DFT results

| crystal | space group | method | remark | computed electronic band gap [eV] | expt. |
|---|---|---|---|---|---|
| orthorhombic hafnium disilicide | #65 | r²SCAN | - | 0.00 | HfSi2 (Cmcm): band gap 0 eV (metallic, no gap) |
| cubic TaScF₈ | #221 | r2SCAN+rVV10 | - | 3.76 | - |
| delafossite copper gallium oxide | #166 | HSE | - | 2.46 | band gap 2.55 eV (powder, optical absorption) |
| spinel CdIn2O4 | Fd-3m | HSE | - | 2.57 | - |
| cubic TlTb₃C | #221 | r²SCAN | 4f levels left out | 0.00 | - |
| hexagonal Al₉Ir₂Ba | #191 | r²SCAN | - | 0.00 | - |
| ilmenite potassium metaantimonate | - | HSE | - | 4.37 | - |
| tetragonal yttrium oxysulfate | #121 | GW (G₀W₀@r2SCAN) | - | 7.95 | - |
| CsKSi2H6 | R-3m | HSE | - | 3.18 | - |
| CdAl2S4 | P21 | r²SCAN | - | 2.77 | CdAl2S4 (tetragonal, I-4): band gap 4.2 eV (approximate) |
| rhombohedral YHCl | #166 | r2SCAN+rVV10 | - | 0.00 | - |
| cubic Ca₃PCl₃ | - | HSE | - | 2.75 | - |